First-principles data

Compound, Space group, System, Method, Remark, Result, measured
NaRb5O2Te, P4/mmm, -, HSE06, -, calculated largest energy gap near the Fermi level 1.622 eV; calculated energy gap between occupied and unoccupied states 1.622 eV, -
SbSeCl, R-3m, "tin replacing antimony, 1 out of 8", LDA, doubtful, calculated largest energy gap near the Fermi level 0.348 eV, -
tetragonal InTe, -, -, HSE06, doubtful, calculated largest energy gap near the Fermi level 0.417 eV; calculated energy gap between occupied and unoccupied states 0.417 eV, "band gap = 0.4 eV (tetragonal TlSe-type, 77 K, scanning tunnelling spectroscopy)"
MgZn2Te3, Cmc21, "neutral Zn vacancy (site 1 of 2), 24-atom cell", HSE06, "doubtful: a hybrid seldom loses a moment, so this one has probably kept a false state from its start", calculated largest energy gap near the Fermi level 2.151 eV; calculated energy gap between occupied and unoccupied states 0.000 eV; total magnetization of the cell 0.000 μB; largest local magnetic moment (spin contribution) 0.081 μB, -
CdSr2AsSb, Cmc21, -, mTASK, -, calculated largest energy gap near the Fermi level 1.463 eV; calculated energy gap between occupied and unoccupied states 1.463 eV, -
ordered GeS0.5Te0.5, Cc, "neutral tellurium-site vacancy, supercell of 32 atoms", HISS+SOC, -, calculated largest energy gap near the Fermi level 0.510 eV; calculated energy gap between occupied and unoccupied states 0.510 eV, -
scheelite-type BaWO4, I41/a, "Ge substituting for W, 1 in 4", TASK, -, calculated largest energy gap near the Fermi level 4.670 eV; calculated energy gap between occupied and unoccupied states 0.584 eV, -
FeNa2Br4, Cmmm, "chlorine replacing bromine (5-fold site), 25% Cl substitution", r²SCAN, -, calculated largest energy gap near the Fermi level 1.165 eV; calculated energy gap between occupied and unoccupied states 1.165 eV, -
zinc-blende InP, F-43m, -, evGW@r²SCAN, "doubtful: differences from other cells or methods may come from unequal k-meshes, smearings or other settings", calculated largest energy gap near the Fermi level 1.179 eV; calculated energy gap between occupied and unoccupied states 1.179 eV, band gap = 1.34 eV (298 K)
Cs2PoCl2Br4, I4/mmm, "S substituting for Br, 1 in 16", HSE06, -, calculated largest energy gap near the Fermi level 1.803 eV; calculated energy gap between occupied and unoccupied states 1.526 eV; total magnetization of the cell 1 μB; largest local magnetic moment (spin contribution) 0.710 μB, -
ordered Si0.5Ge0.5, Imm2, "neutral silicon-on-germanium antisite (next to 3 Ge and 1 Si), supercell of 32 atoms", optB86b-vdW, -, calculated largest energy gap near the Fermi level 0.500 eV; calculated energy gap between occupied and unoccupied states 0.500 eV, "Si0.5Ge0.5 (alloy, amorphous): optical gap = 1.43 eV (film, hydrogenated a-Si,Ge:H, about 50 at.% Ge, magnetron sputtered, Tauc plot)"
MoW3SSe7, Cm, "neutral molybdenum-on-tungsten antisite (next to 6 Se), supercell of 24 atoms", SCAN, -, calculated largest energy gap near the Fermi level 1.041 eV; calculated energy gap between occupied and unoccupied states 1.041 eV, -
Hg2Cd2PbSe5, P1, "neutral selenium-site vacancy (next to 1 Cd, 1 Hg and 2 Pb), supercell of 30 atoms", AM05, -, calculated largest energy gap near the Fermi level 0.355 eV; calculated energy gap between occupied and unoccupied states 0.355 eV, -
orthorhombic AlAgO2, -, "copper replacing silver, 1 out of 8", HSE06, -, calculated largest energy gap near the Fermi level 1.757 eV; calculated energy gap between occupied and unoccupied states 1.757 eV, undoped AlAgO2 (Pna21): band gap = 2.95 eV (powder)
SnSrTeO6, P312, -, HLE17, -, calculated largest energy gap near the Fermi level 3.302 eV; calculated energy gap between occupied and unoccupied states 3.302 eV, -
SnHgSrBa, F-43m, "neutral barium-on-mercury antisite, supercell of 32 atoms", r²SCANh, "doubtful: the run may have ended in a false, metastable or unconverged electronic or spin state", calculated largest energy gap near the Fermi level 0.488 eV; calculated energy gap between occupied and unoccupied states 0.488 eV; total magnetization of the cell 2 μB; largest local magnetic moment (spin contribution) 0.093 μB, -